According to DFT-HSE06, NiVO$_{3}$ (space group C2/m, No. 12) has a computed smallest valence-to-conduction band separation at the same k-point of 3.82 eV.
At the DFT-HSE06 level, ZrNF (space group Pmmn, No. 59) shows a computed smallest valence-to-conduction band separation at the same k-point of 3.11 eV.
At the DFT-HSE06 level, CaCu2S2 (space group P-3m1) shows a computed smallest valence-to-conduction band separation at the same k-point of 2.42 eV.
According to DFT-PBE, BaFe$_{2}$O$_{4}$ (space group I$\bar{4}$, No. 82) has a computed smallest valence-to-conduction band separation at the same k-point of 1.44 eV.
At the DFT-HSE06 level, Ra$_{4}$SrUO$_{8}$ (space group P$\bar{1}$, No. 2) shows a computed smallest valence-to-conduction band separation at the same k-point of 3.54 eV.
At the DFT-HSE06 level, Rb$_{2}$MnSe$_{2}$ (space group Ibam, No. 72) shows a computed smallest valence-to-conduction band separation at the same k-point of 3.20 eV.
At the r²SCANh level, ordered Mg$_{0.2}$Cd$_{0.8}$O (space group I$\bar{4}$, No. 82) shows a computed smallest valence-to-conduction band separation at the same k-point of 1.40 eV, a mass density of 6.07 g cm⁻³ and a formation energy with respect to competing phases of 103 meV/atom.
At the DFT-HSE06 level, BrI₂Pd (space group Fddd, orthorhombic) shows a computed smallest valence-to-conduction band separation at the same k-point of 0.55 eV.
According to DFT-HSE06, BaZrWO6 (space group P6322) has a computed smallest valence-to-conduction band separation at the same k-point of 4.86 eV.
At the DFT-PBE level, Cs2NaYF6 (space group Fm-3m) shows a computed smallest valence-to-conduction band separation at the same k-point of 6.88 eV.
According to HSE06+D3, tetragonal SrCuO$_{2}$ has a computed smallest valence-to-conduction band separation at the same k-point of 2.75 eV and a mass density of 5.98 g cm⁻³. As measured, SrCuO2 (Cmcm) has a band gap of 1.42 eV (single crystal, 300 K, polarized absorption) and a density of 5.32 g/cm³ (single crystal, X-ray density).
At the DFT-HSE06 level, IrPSe (space group Pca2$_{1}$, No. 29) shows a computed smallest valence-to-conduction band separation at the same k-point of 2.85 eV.
At the DFT-r2SCAN level, antifluorite Na$_{2}$S shows a computed smallest valence-to-conduction band separation at the same k-point of 3.09 eV.
At the DFT-HSE06 level, ZnIr2Te4 (space group Fd-3m) shows a computed smallest valence-to-conduction band separation at the same k-point of 1.37 eV.
According to DFT-HSE06, BeHPO₄·H₂O (space group Cc) has a computed smallest valence-to-conduction band separation at the same k-point of 7.42 eV.
According to DFT-PBE, NdTa$_{3}$S$_{6}$ (space group R32, No. 155) (remark: 4f levels left out) has a computed smallest valence-to-conduction band separation at the same k-point of 1.04 eV.
At the DFT-HSE06 level, dolomite-type MgSn(BO$_{3}$)$_{2}$ shows a computed smallest valence-to-conduction band separation at the same k-point of 5.93 eV.
At the r²SCAN+U level, Rb$_{2}$FeO$_{3}$ (space group C2/c, No. 15) shows a computed smallest valence-to-conduction band separation at the same k-point of 1.04 eV.
At the DFT-HSE06 level, CsBiSe$_{2}$ (space group C2/c, No. 15) shows a computed smallest valence-to-conduction band separation at the same k-point of 2.37 eV.
At the HSEsol level, NaAs (space group P2$_{1}$/c, No. 14) shows a computed smallest valence-to-conduction band separation at the same k-point of 1.23 eV, a mass density of 3.54 g cm⁻³ and a formation energy with respect to competing phases of -49 meV/atom.
According to DFT-HSE06, Li2MnO2 (space group Immm) has a computed smallest valence-to-conduction band separation at the same k-point of 2.55 eV and a mass density of 3.42 g cm⁻³.
At the r²SCAN0 level, Cs2LiLuF6 (space group Fm-3m) shows a computed smallest valence-to-conduction band separation at the same k-point of 10.76 eV, a mass density of 5.62 g cm⁻³ and a formation energy with respect to competing phases of 33 meV/atom.
According to DFT-HSE06, Ba$_{3}$CdTa$_{2}$O$_{9}$ (space group P$\bar{3}$m1, No. 164) has a computed smallest valence-to-conduction band separation at the same k-point of 5.32 eV, a mass density of 7.86 g cm⁻³ and a formation energy with respect to competing phases of -43 meV/atom.
According to DFT-HSE06, LiCuPtI$_{6}$ (space group C2, No. 5) has a computed smallest valence-to-conduction band separation at the same k-point of 1.08 eV.
According to DFT-HSE06, Li3LaBi2 (space group P-3m1) has a computed smallest valence-to-conduction band separation at the same k-point of 1.07 eV.
At the DFT-HSE06 level, CaZrS$_{3}$ (space group R3c, No. 161) shows a computed smallest valence-to-conduction band separation at the same k-point of 2.44 eV.
At the DFT-HSE06 level, LiInO2 (space group I41/amd) shows a computed smallest valence-to-conduction band separation at the same k-point of 4.17 eV.
At the DFT-HSE06 level, Zr2N2S (space group P-3m1) shows a computed smallest valence-to-conduction band separation at the same k-point of 2.60 eV.
According to DFT-r2SCAN, Sr$_{2}$BiCoO$_{6}$ (space group P$\bar{1}$, No. 2) has a computed smallest valence-to-conduction band separation at the same k-point of 0.88 eV.
At the DFT-HSE06 level, TlTeOF$_{5}$ (space group Cm, No. 8) shows a computed smallest valence-to-conduction band separation at the same k-point of 4.06 eV.
At the DFT-HSE06 level, K$_{2}$LiCuF$_{6}$ (space group Fm$\bar{3}$m, No. 225) shows a computed smallest valence-to-conduction band separation at the same k-point of 4.03 eV.
According to r²SCANh, Lu$_{3}$Ta$_{2}$O$_{9}$(OH) (space group Pc, No. 7) has a computed smallest valence-to-conduction band separation at the same k-point of 5.52 eV, a computed band-gap energy (incl. SOC) of 5.21 eV, a mass density of 9.34 g cm⁻³ and a formation energy with respect to competing phases of 24 meV/atom.